Computed values

magnesium zinc oxide MgZnO2 [P3m1, trigonal] / GW (G0W0 from PBE) / theoretical E_g (direct): 3.584 eV [lab value: MgZnO2 (alloy, P63mc): band gap 4.5 eV (film)]
C24H12B2N4S4 [P-1, triclinic], pressurized to 1 GPa / r²SCAN+D4 / theoretical E_g (direct): 0.704 eV